First-principles data

formula  symmetry  case  method  remark  result  observed
trigonal cesium lead gallium chloride (CsPbGaCl6)  P312  -  MACE-MPA-0+D3(BJ) (machine-learned potential)  -  B0 16 GPa  -
rhombohedral MgZn4Se2Te3  R3m  +1% uniaxial strain along [1-100]  HSE06  -  average Poisson strain -0.277 %  -
Al3BN4  P-43m  at 3 GPa  r2SCAN+D4  -  volume 9.0 Å3/atom  -
cubic hafnium(IV) nitride  -  -  HSE06  without LO-TO splitting  highest-frequency Γ mode without LO–TO splitting 708 1/cm  -
tetragonal KMgBi intermetallic  P4/nmm  at 8 GPa  QSGW  -  calculated band gap Eg 2.13 eV  KMgBi (P4/nmm) at ambient pressure: band gap = 0.02 eV (single crystal, 5.2 K, scanning tunnelling spectroscopy)
Sr2Ir2Zn3Cd  Pm  -  r2SCAN  -  volume 23.2 Å3/atom  -
TaNb2Mo5  I4/mmm  -  HSE06  -  enthalpy of formation -0.14 eV atom⁻¹  -
orthorhombic CsH2SI  Pmma  -  PBEsol  -  volume 32.8 Å3/atom  -
tetragonal CsRbH2I4  I422  -  PBEsol  -  volume 38.8 Å3/atom  -
orthorhombic Ba4PBr5  Immm  -  r2SCAN  -  enthalpy of formation -2.32 eV atom⁻¹  -
FeSi  Pm-3m  +2% biaxial strain in the (110) plane  TM  doubtful  ⟨vF⟩ 1.473 10⁵ m/s  -
tetragonal ordered Rb1.5K0.5Se  P-4m2  -  SCAN  -  enthalpy of formation -1.25 eV atom⁻¹  -